Simulation summary

| Crystal | Space group | System | Theory | Remark | Result | expt. |
|---|---|---|---|---|---|---|
| Ba2SrTi2O7 | Fmm2 | - | r2SCAN, harmonic | - | lowest zone-center optical phonon frequency from r2SCAN (imaginary modes shown as negative) 75 cm-1; highest zone-centre mode frequency from r²SCAN, neglecting LO–TO splitting 697 cm-1; ω_min at cell-doubling q-points (r2SCAN, negative if imaginary) 38 cm-1; max. imag. phonon freq. (r2SCAN, listed as negative, 0 if none) 0 cm-1; highest phonon frequency calculated with r2SCAN 791 cm-1; r²SCAN mean phonon frequency 297 cm-1 | - |
| FeIrO4 | P2/c | - | r²SCAN | - | ΔE_f -1.14 eV atom⁻¹ | - |
| HfCoAl2 | Cmcm | - | r²SCAN | - | mass per unit volume 7.93 g/cc; energy above the lowest-energy combination of other phases 20 meV per atom; E_coh 5.08 eV atom⁻¹; N(E_F) 0.45 per eV per atom | - |
| V8O | C2/m | temperature: 300, grain: 20 | r2SCAN+rVV10 | without scattering by electrons; metallic, and in good metals electrons carry most of the heat; the lattice part leaves out scattering by electrons, so may be too high | largest principal value of the r2SCAN BTE lattice thermal conductivity tensor at 300 K 50.28 W/(m·K); average LTC at 300 K excluding isotope scattering, from r2SCAN Boltzmann transport calculations 45.60 W/(m·K); a-axis lattice thermal conductivity at 300 K (r2SCAN, phonon BTE) 49.86 W/(m·K); phonon thermal conductivity along b at 300 K from r²SCAN Boltzmann transport calculations 40.87 W/(m·K); c-axis κ_lat at 300 K from first-principles Boltzmann transport (r²SCAN) 46.78 W/(m·K) | - |
| Cd2SeS | P3m1 | - | strained cells' stresses (r2SCAN+rVV10) | - | longitudinal elastic modulus (AMSET input) 78 GPa | - |
| wolframite-type MgWO4 | - | - | an optimally tuned hybrid with spin-orbit coupling | - | calculated energy gap 5.55 eV | band gap 4.95 eV (77 K, excitation threshold of thermally stimulated luminescence) |
| 2H delafossite YCuO2 | - | - | HSE06 | - | calculated smallest direct gap 4.06 eV; calculated E_g (with SOC) 3.93 eV | YCuO2 (phase not stated): optical gap 3.5 eV |
| Ba4Ga4SnSe12 | P-421c | - | r2SCAN+rVV10 | - | total magnetic moment per atom 0.00 μB/atom | - |
| ZrTeS | P-3m1 | temperature: 300 | r2SCAN+rVV10 | without scattering by electrons; metallic, and in good metals electrons carry most of the heat; the lattice part leaves out scattering by electrons, so may be too high | lattice thermal conductivity along the most conductive direction at 300 K (dispersion-corrected r2SCAN) 10.7 W/(m·K); average LTC at 300 K excluding isotope scattering, from r2SCAN Boltzmann transport calculations 7.61 W/(m·K); a-axis lattice thermal conductivity at 300 K (r2SCAN, phonon BTE) 10.71 W/(m·K); phonon thermal conductivity along b at 300 K from r²SCAN Boltzmann transport calculations 10.71 W/(m·K); c-axis κ_lat at 300 K from first-principles Boltzmann transport (r²SCAN) 0.99 W/(m·K) | - |
| AlTi3N2 | P63/mmc | - | r2SCAN+DMFT at 600 K | with mostly assumed scattering | electronic contribution to the thermal conductivity of the paramagnetic phase at 600 K (DMFT) 16.2 W/(m·K) | - |
| Na2Al2Te3S | P1 | - | HSE06 | - | calculated smallest direct gap 2.98 eV | - |
| Sr3YIr8 | R3m | - | r²SCAN | - | intermediate-to-maximum principal plasma frequency ratio 1; solar absorption efficiency of a flat surface 32 %; visible light transmission (VLT) at 10 nm film thickness 15 %; −ε_1/ε_2 at 633 nm 0.44; reflectivity R(λ = 633 nm) 71 %; reflectance contrast between polarisations at 633 nm 2 points | - |